DFT results

crystal & symmetry & case & functional & cell volume per atom [Å3/atom] & measured \\
\hline
SrBiO3 & P21/c & +1.5% biaxial strain in the (001) plane & PET-OMAD-S (machine-learned potential) & 15.6 & unstrained SrBiO3 (P21/c): volume = 15.38 Å³/atom (diffraction) \\
Ga2S2Te & No. 109 & - & PBEsol & 25.4 & - \\
ordered Hf0.5Ti0.5S2 & No. 10 & P = 1 GPa & SevenNet-0+D3(BJ) (machine-learned potential) & 19.2 & - \\
intermetallic MnFePtNi & No. 47 & [100] axis strained uniaxially by -1.5% & PET-OMat-S (machine-learned potential) & 12.9 & - \\
ordered CdSe0.625Te0.375 & No. 156 & -2% biaxial strain parallel to (0001) & PET-OMat-S (machine-learned potential) & 31.5 & - \\
ordered Sc0.75Al0.25N & No. 166 & [11-20] axis strained uniaxially by +2% & PET-OMAD-S (machine-learned potential) & 10.5 & - \\
ordered InP0.75As0.25 & No. 166 & -2.4% biaxial strain parallel to (10-10) & PBE & 21.8 & - \\
indium gallium aluminum oxide (In2GaAlO6) & No. 146 & [11-20] axis strained uniaxially by -3% & MACE-MPA-0+D3(BJ) (machine-learned potential) & 10.7 & - \\